Computed values

* Ti6NbMoGe4 (C2/m): GGA-PBEsol density of states N(E) averaged over approximately EF ± 0.4 eV 0.713 states/eV per atom, Voigt–Reuss–Hill shear modulus 64.71 GPa, Young's modulus E in the Hill approximation 170.2 GPa, Poisson's ratio from the Hill-averaged bulk and shear moduli 0.315, longitudinal wave speed cL in a polycrystal 5.894 km s⁻¹, transverse sound velocity vt of the polycrystalline aggregate 3.062 km s⁻¹
* K4BeP2 (R-3m): PET-OMAD-S (machine-learned potential) atomic volume 31.3 A^3/atom; vs experimental value: volume = 32.36 Å³/atom (diffraction)